DFT results

## SrZnAg (P-6m2)
r²SCAN results
volume: 26.1 Å³/atom

## YScSn (P4/nmm)
HSEsol results
density of states within about 0.2 eV of the Fermi level: 0.490 states/eV per atom
shear modulus (Hill average): 49.95 GPa
Young's modulus (Hill average): 122.0 GPa
elastic constant C11: 118.8 GPa
elastic constant C12: 58.37 GPa
elastic constant C13: 33.08 GPa

## K2CaHfS4 (P2/m)
HSE results
energy of formation: -1.80 eV/atom

## MgCd5S4Se2 (Cm)
r²SCAN results
volume: 26.1 Å³/atom

## PbHg3TeSe3 (Cm), on the lattice of CdHg3TeSe3
evGW0@r²SCAN results
calculated smallest direct gap: 1.612 eV

## LiAgB2O4 (I-4)
MACE-MPA-0 (machine-learned potential) results
lowest optical phonon at the zone centre (negative if imaginary): 130.2 cm⁻¹

## SrLa2Al2 (Cmmm)
GGA-PBEsol results
phonon-limited resistivity at 300 K: 91.1 μΩ cm

## BaSrPBr (R3m)
LDA results
remark: doubtful
mean electron mass: 0.26 m_e

## Mg4MnSe2Te3 (Imm2)
MACE-MPA-0 (machine-learned potential) results
remark: not the ground state; without LO-TO splitting
top optical phonon: 278 cm-1

## ordered In0.25Ga0.25Al0.5Sb (P-4m2)
LDA results
elastic constant C33: 81.04 GPa
elastic constant C44: 37.41 GPa
Poisson's ratio (Hill average): 0.267
Vickers hardness (empirical estimate): 4.499 GPa
longitudinal speed of sound in a polycrystal: 4.280 km/s
transverse speed of sound in a polycrystal: 2.415 km/s

## MoPd2 (Immm)
HSE results
remark: doubtful: it includes the strain energy of another functional's geometry
energy of formation: -0.11 eV/atom

## Mg3WAs3 (Cmcm)
HSE results
calculated band gap: 0.00 eV

## MnFe2Co3 (P4/mmm)
vdW-DF-C09 results
calculated band gap: 0.00 eV

## Hf2ZrVN4 (Pmmm)
TM results
remark: doubtful: it includes the strain energy of another functional's geometry
energy of formation: -1.64 eV/atom

## Ag3As11 (Cm), -2% biaxial strain in the (001) plane
HSE results
remark: without LO-TO splitting
top optical phonon: 286 cm-1

## Mg2TiO4 (magnesium orthotitanate) (P-3m1), +4.5% shear strain between [1-100] and [0001]
GGA-PBEsol results
remark: without LO-TO splitting
top optical phonon: 758 cm-1
expt.: unstrained Mg2TiO4 (alloy, Fd-3m): highest zone-centre phonon = 728 cm⁻¹ (Raman spectroscopy)